C9H8ClNO3 (P-1): theory against experiment

Volume: calculated: r2SCAN+D3(BJ) 10.44 Å³/atom; r2SCAN+rVV10 10.28 Å³/atom; rVV10 10.43 Å³/atom; PET-MAD-S 1.6+D3(BJ) (machine-learned potential) 10.56 Å³/atom; HSE06+D3 10.71 Å³/atom | lab: 10.76 Å³/atom (120 K, diffraction)